Computed values

1. perovskite potassium tantalate: PBEsol (remark: without LO-TO splitting) top zone-centre optical mode 532 cm^-1; vs expt.: highest zone-centre phonon = 838 cm⁻¹ (cubic perovskite, 232 K, infrared reflectance)
2. 4H-silicon carbide (space group #186), initial space group P63mc, form 1: HSE06 theoretical energy band gap 3.22 eV; vs expt.: band gap = 3.23 eV (4H, 300 K)
3. α-lithium aluminate: PBE C33 253.1 GPa, C44 59.32 GPa, ν (Hill average) 0.214, longitudinal sound velocity vl (polycrystalline) 9.135 km s⁻¹, polycrystalline shear wave velocity 5.510 km s⁻¹, Debye temperature ΘD from the average sound velocity 897.4 K; vs expt.: LiAlO2 (phase not stated): Debye temperature = 676 K (calorimetric, low-temperature heat capacity)
4. pyrite-type zinc diselenide: PBE volume 21.5 Å³/atom
5. orthorhombic Sn3SiGe2 (space group #44), (001) in-plane biaxial strain of +1%: PBE volume 29.7 Å³/atom
6. monoclinic ordered Ge0.375Si0.625 (space group #8), uniaxially strained by +0.75% along [100]: Tersoff (force field) strain energy per atom 0.572 meV atom⁻¹, stress along the uniaxial loading direction (positive for tension) 1.169 GPa
7. cubic boron nitride: LAK VRH shear modulus G 410.8 GPa, VRH-averaged elastic modulus E 908.9 GPa, C11 826.2 GPa, C12 164.1 GPa, C44 474.5 GPa; vs expt.: shear modulus = 405 GPa (cubic, polycrystal, 298 K, binderless sintered, grain size 2-12 um), Young's modulus = 850 GPa (cubic, polycrystal, bulk, 100 nm indent depth, nanoindentation), C11 = 820 GPa (cubic, 298 K), C12 = 190 GPa (cubic, 298 K), C44 = 480 GPa
8. rhombohedral BiAgSeTe (space group #160), (11-20) in-plane biaxial strain of -2.4%: PBEsol mh* (harmonic average over directions) 0.249 m_0, strain energy per atom 3.471 meV atom⁻¹, average in-plane stress (tensile positive) -0.653 GPa
9. Ti2HfMoC4 (space group C2/m), +2.4% uniaxial strain along [010]: r2SCAN distance from hafnium to the furthest atom in its first coordination sphere 2.262 angstrom, avg. transverse strain εT -0.494 %
10. ordered Hf0.5Ti0.5SSe, atomically thin sheet, +2.4% uniaxial strain along the shortest lattice vector: PBE transverse in-plane strain ε_trans -0.504 %
11. orthorhombic ordered Ba0.5Ca0.5ZrO3 (space group #38): PBE (remark: without LO-TO splitting) top zone-centre optical mode 739 cm^-1
12. zinc-blende ZnS (space group F-43m), +2% uniaxial strain along [111], other dimensions held: HSE06@PBE theoretical energy band gap 3.25 eV; vs expt.: unstrained ZnS (sphalerite, F-43m): band gap = 3.6 eV (at Γ)
13. monoclinic BiCoTe (space group #10), uniaxially strained by +2.4% along [100]: PET-MAD-S 1.6 (machine-learned potential) volume 22.5 Å³/atom
14. molybdenum trioxide, atomically thin sheet: rSCAN conduction band minimum below the vacuum level 6.98 eV
15. TlSe-type InGaSe2 (space group I4/mcm), -1.5% biaxial strain in the (100) plane: LDA strain energy per atom 2.867 meV atom⁻¹, average in-plane stress (tensile positive) -1.326 GPa
16. Al3NP2 (space group I-4m2): PW91 volume 17.1 Å³/atom